compound, space group, system, method, remark, result, measured
SnSi3C4, P3m1, -, PET-MAD-S 1.6 (machine-learned potential), -, average volume per atom 11.8 Å^3/atom, -
SnZnSi2O6, C2/c, -, DFT-r2SCAN, -, average volume per atom 13.3 Å^3/atom, -
InGaAl2P4, P3m1, -, DFT-HSE06, -, computed band gap 1.96 eV, -
CdFeOS, R3m, -, optB88-vdW, -, average v_F 1.836 10⁵ m/s; spin polarisation in the vicinity of the Fermi level -55.78 %; maximum spin magnetic moment on a single atom 3.316 μB, -
Li2PtSb, F-43m, -, DFT-r2SCAN, -, density of electronic states g(E) within roughly 0.2 eV on either side of the Fermi level 0.292 states/eV per atom; average v_F 8.510 10⁵ m/s, -
GeSi2O6, C2, "+3% [100] uniaxial strain, lateral dimensions fixed", DFT (LDA), doubtful: it includes the strain energy of another functional's geometry, strain energy per atom 10.03 meV per atom, -
AgNO2, Imm2, -1.2% uniaxial strain along [100], PET-MAD-S 1.6+D3(BJ) (machine-learned potential), -, average volume per atom 12.9 Å^3/atom, unstrained AgNO2 (Imm2): volume 14.10 Å³/atom (diffraction)
Sn6Ge3Si, R3m, -, MACE-MPA-0 (machine-learned potential), -, lowest zone-center optical phonon frequency (negative if imaginary) 24.39 cm⁻¹, -
Al4Se3S, P3m1, fixed Ga4Se3S cell, GW (G₀W₀@PBE), -, computed minimum direct band gap 2.926 eV, -
bismuth vanadate, P4/nbm, "biaxial ε_∥ = +1%, (001) plane", MACE-MPA-0 (machine-learned potential), -, average volume per atom 13.2 Å^3/atom, unstrained BiVO4 (Pbcn): volume 13.46 Å³/atom (diffraction)
Lu2ZnS4, Fd-3m, -, LAK, doubtful: it includes the strain energy of another functional's geometry, formation energy from the elements -2.00 eV per atom, -
LuNi5, P6/mmm, "biaxial ε_∥ = -1.2%, (11-20) plane", WC, -, computed band gap 0.00 eV, -
spinel cobalt rhodite, -, "biaxial ε_∥ = +2%, (001) plane", DFT-r2SCAN, -, average volume per atom 11.2 Å^3/atom, -
titanium dioxide, P42/nmc, -, vdW-DF-cx, -, computed minimum direct band gap 2.441 eV, "TiO2 (anatase, I41/amd): smallest direct gap 3.98 eV (experiment quoted from earlier work)"
Ti4NbN5, C2/m, -, GFN1-xTB (tight binding), without LO-TO splitting, highest phonon wavenumber at q = 0 (without LO–TO splitting) 475 cm⁻¹, -
Pb2HfSnO6, P4/mmm, -, SevenNet-l3i5 (machine-learned potential), -, lowest zone-center optical phonon frequency (negative if imaginary) -101.4 cm⁻¹, -
strontium stannate, Pm-3m, fixed BaSnO3 cell, GLLB-SC, -, computed band gap 2.23 eV, "unstrained SrSnO3 (orthorhombic perovskite, Pnma): band gap 4.27 eV (indirect)"
Zr2CN, P4/mmm, +3% biaxial strain in the (100) plane, DFT (LDA), without LO-TO splitting, highest phonon wavenumber at q = 0 (without LO–TO splitting) 519 cm⁻¹, -
TaPI, P-6m2, "P-6m2-ordered, unlike-pair fraction 30%", DFT (LDA), -, density of electronic states g(E) within roughly 0.4 eV on either side of the Fermi level 0.646 states/eV per atom, -
ScPb2NbO6, Amm2, -, r²SCAN0, -, computed minimum direct band gap 4.899 eV, "ScPb2NbO6 (alloy, Pm-3m): band gap 3.2 eV (optical absorption edge)"
In2YAlN4, P1, -, DFT (LDA), -, average volume per atom 14.3 Å^3/atom, -
Ag3Fe, Fm-3m, -, BLYP, -, density of electronic states g(E) within roughly 0.2 eV on either side of the Fermi level 0.784 states/eV per atom; average v_F 3.971 10⁵ m/s; spin polarisation in the vicinity of the Fermi level -63.40 %; maximum spin magnetic moment on a single atom 3.033 μB, -
β-silicon nitride, -, "biaxial ε_∥ = -1%, (10-10) plane", SevenNet-0+D3(BJ) (machine-learned potential), -, strain energy per atom 2.969 meV per atom; half-trace of the in-plane stress tensor (compression negative) -4.595 GPa, -
TaVO5, Pm, under an applied pressure of 1.5 GPa, DFT-PBEsol, -, cell length a 3.767 Å; cell parameter along the b axis 3.619 Å; unit-cell parameter c 6.345 Å; crystallographic density D_x 6.100 g cm⁻³; avg. NN distance r_NN 1.818 Å; minimum first-shell distance around O 1.674 Å, -
SnHfSiO6, P2, -1.5% uniaxial strain along [010], DFT (LDA), -, electron effective mass m* 0.76 m_e, -
Ga2CS, R3m, +1% uniaxial deformation along [0001], r²SCAN+D3(BJ), -, strain energy per atom 0.682 meV per atom; uniaxial tensile stress (negative in compression) 1.426 GPa, -
Fe4O3S3, R32, -, DFT-PBE, "not the ground state; doubtful: the run may have ended in a false, metastable or unconverged electronic or spin state", density of electronic states g(E) within roughly 0.2 eV on either side of the Fermi level 0.865 states/eV per atom; spin polarisation in the vicinity of the Fermi level -6.41 %; maximum spin magnetic moment on a single atom 3.345 μB, -
vacancy-ordered double perovskite cesium hexachloroplatinate, -, +0.5% uniaxial deformation along [111], DFT (LDA), -, electron effective mass m* 0.79 m_e, -
sodium bifluoride, R-3m, -1.2% uniaxial deformation along [0001], DFT-PBEsol, -, strain energy per atom 0.381 meV per atom; uniaxial tensile stress (negative in compression) -0.798 GPa, -
Cd4SSe2Te, Pmm2, -1% uniaxial strain along [010], optB88-vdW, -, average volume per atom 30.1 Å^3/atom, -
WNb2C3, P-3m1, "biaxial ε_∥ = -1%, (0001) plane", vdW-DF2, -, computed band gap 0.00 eV, -
hexagonal potassium bismuthide, P63/mmc, -, DFT-r2SCAN, -, computed band gap 0.45 eV, -